{"compound": "Fe3Pt2Ni", "space_group": "P4/mmm, No. 123", "system": "(110) surface plane, slab thickness = 7.5 Å", "method": "HISS", "remark": "doubtful: it includes the strain energy of another functional's geometry", "γ_surf [J/m2]": 1.87}
{"compound": "Nb5Mn4Ru", "space_group": "P4/mmm, No. 123", "system": "(110) surface plane, slab thickness = 8.6 Å", "method": "HSE06", "remark": "doubtful: the cells may be in different spin or electronic states, so their differences needn't come from the stated change", "work function Φ [eV]": 4.64}
{"compound": "AuCu2", "space_group": "I41/amd, No. 141", "system": "(001) surface plane, slab thickness = 17.2 Å", "method": "v2-sregTM", "remark": "doubtful", "N(E) within ~0.2 eV of EF [states/eV per atom]": 0.364}
{"compound": "Y2BiO2", "space_group": "I4/mmm, No. 139", "system": "In(Y), 1 in every 10 substituted", "method": "HSE06", "N(E) within ~0.4 eV of EF [states/eV per atom]": 0.115}
{"compound": "HfTa3Si2", "space_group": "Fmm2, No. 42", "method": "r2SCAN", "volume [Å³/atom]": 16.5}
{"compound": "MnCuO2", "space_group": "I4122, No. 98", "observed": "MnCuO2 (triclinic, magnetically ordered, P-1): ordered moment = 3.05 μB (powder, for Mn, earlier neutron diffraction)", "method": "PBEsol", "N(E) within ~0.4 eV of EF [states/eV per atom]": 0.494, "spin polarization P close to the Fermi level [%]": 6.60, "largest single-site spin moment (m_max) [Bohr magnetons]": 2.969}
{"compound": "V4W5", "space_group": "C2/m, No. 12", "system": "(010) surface plane, slab thickness = 4.3 Å", "method": "r2SCAN+SOC", "N(E) within ~0.2 eV of EF [states/eV per atom]": 1.347}
{"compound": "Ru2Ni", "space_group": "Cmcm", "system": "Au substituting for Ni, 1 in 12", "method": "PBEsol", "N(E) within ~0.4 eV of EF [states/eV per atom]": 1.102}
{"compound": "MgTl2ZnF6", "space_group": "Fm-3m, No. 225", "system": "Au(Zn), 1 in every 4 substituted", "method": "B3PW91", "remark": "doubtful: the run may have ended in a false, metastable or unconverged electronic or spin state", "computed maximum gap around the Fermi energy [eV]": 3.227, "computed HOMO-LUMO energy gap ΔEHL [eV]": 0.000, "largest single-site spin moment (m_max) [Bohr magnetons]": 0.687}
{"compound": "MnFe2Ni2", "space_group": "R-3m, No. 166", "system": "Ga(Fe), 1 in every 14 substituted", "method": "PBEsol", "substitution energy E_sub [eV]": -0.89}
{"compound": "VWFe2", "space_group": "P4/mmm, No. 123", "system": "(110) surface plane, slab thickness = 3.9 Å", "method": "PBEsol+DMFT", "largest long-lived d-shell local moment in the paramagnetic state [Bohr magnetons]": 0.463, "maximum equal-time d-shell moment [Bohr magnetons]": 1.891, "quasiparticle mass renormalization": 1.515}
{"compound": "ordered CaMg0.5Zn1.5", "space_group": "P63/mmc, No. 194", "system": "Cu(Mg), 1 in every 6 substituted", "method": "HSE06", "N(E) within ~0.4 eV of EF [states/eV per atom]": 0.440}
{"compound": "TiGeO4", "space_group": "I-4m2", "system": "(100) surface, 5.6 Å film", "method": "r2SCAN", "γ_surf [J/m2]": 0.88}
{"compound": "Ba2CuGa3Al4", "space_group": "C222, No. 21", "system": "Tl(Ga) (5-fold site), 1 in every 9 substituted", "method": "PET-MAD-S 1.6 (machine-learned potential)", "substitution energy E_sub [eV]": 0.61}
{"compound": "MgScRhZn", "space_group": "F-43m, No. 216", "method": "LDA", "remark": "doubtful: it includes the strain energy of another functional's geometry", "E_form [eV atom⁻¹]": -0.52}
{"compound": "α-Co2Si", "system": "Pd(Co) (site 2 of 2), 1 in every 16 substituted", "method": "HSE06", "N(E) within ~0.4 eV of EF [states/eV per atom]": 0.273, "spin polarization P close to the Fermi level [%]": -12.67, "net μ_spin per cell [Bohr magnetons]": 14.56, "largest single-site spin moment (m_max) [Bohr magnetons]": 1.566}
{"compound": "Mg2AuAg", "space_group": "Fm-3m", "system": "Ca substituting for Mg, 1 in 16", "method": "r2SCAN+SOC", "remark": "doubtful: it includes the strain energy of another functional's geometry", "substitution energy E_sub [eV]": 0.18}
{"compound": "Nb4Pd8TlInGa2", "space_group": "Fmmm, No. 69", "method": "PBEsol", "transverse sound velocity vt of the polycrystalline aggregate [km/s]": 2.251, "θD^el [K]": 300.0}
{"compound": "Hg2Zn3S2Te3", "space_group": "Imm2, No. 44", "system": "(010) surface plane, slab thickness = 8.5 Å", "method": "HSE06", "computed bandgap [eV]": 1.35}
{"compound": "ordered Cd0.5Zn0.5S", "space_group": "I-4m2, No. 119", "method": "TASK", "computed maximum gap around the Fermi energy [eV]": 2.960, "computed HOMO-LUMO energy gap ΔEHL [eV]": 2.960}
{"compound": "RuCo5Al6", "space_group": "Cmmm, No. 65", "method": "HSE06", "remark": "doubtful: it includes the strain energy of another functional's geometry", "E_form [eV atom⁻¹]": -0.55}
{"compound": "IrNi5", "space_group": "Cm, No. 8", "system": "(010) surface plane, slab thickness = 7.6 Å", "method": "PBEsol", "N(E) within ~0.2 eV of EF [states/eV per atom]": 1.665, "spin polarization P close to the Fermi level [%]": -54.61, "largest single-site spin moment (m_max) [Bohr magnetons]": 0.817}
{"compound": "SnSi3C2Ge2", "space_group": "P3m1, No. 156", "system": "Al(Si) (next to 3 C and 1 Ge), 1 in every 12 substituted", "method": "r2SCAN", "unit-cell edge length a [Å]": 3.600, "cell parameter along the c axis [Å]": 12.13, "mean dopant–neighbour distance over the 4 closest atoms [Å]": 2.286, "relative change in mean atomic volume [%]": 0.118}
{"compound": "WC-type TaN", "system": "Cr(Ta), 1 in every 18 substituted", "method": "r2SCAN", "substitution energy E_sub [eV]": 2.34}
{"compound": "InSb3S6", "space_group": "Cmc21, No. 36", "system": "2D slab, 2-layer slab", "method": "LDA", "mh* (harmonic average over directions) [m_e]": 1.210}
{"compound": "Hf3Co2Au3", "space_group": "P-62m, No. 189", "system": "Li(Au), 1 in every 9 substituted", "method": "MACE-MPA-0 (machine-learned potential)", "substitution energy E_sub [eV]": 0.91}
{"compound": "Ag2Cu5", "space_group": "I4/mmm, No. 139", "method": "EAM (force field)", "volume [Å³/atom]": 13.3}
{"compound": "Ba3In2Bi4", "space_group": "C2/m", "system": "(010) surface, 4.9 Å film", "method": "PBEsol", "N(E) within ~0.2 eV of EF [states/eV per atom]": 0.397}
{"compound": "Mn2CoGe", "space_group": "P4/mmm, No. 123", "method": "v2-sregTM", "N(E) within ~0.4 eV of EF [states/eV per atom]": 0.720, "spin polarization P close to the Fermi level [%]": -18.53, "largest single-site spin moment (m_max) [Bohr magnetons]": 2.235}
{"compound": "NbTi2SiC4", "space_group": "P3m1, No. 156", "system": "(11-20) surface plane, slab thickness = 6.5 Å", "method": "rMS-RPBEl", "work function Φ [eV]": 3.23}
{"compound": "Na2C2PN", "space_group": "Pmm2, No. 25", "method": "HSE06", "computed bandgap [eV]": 3.67}
{"compound": "NbMo5", "space_group": "C2/m", "method": "HSE03", "N(E) within ~0.4 eV of EF [states/eV per atom]": 0.475}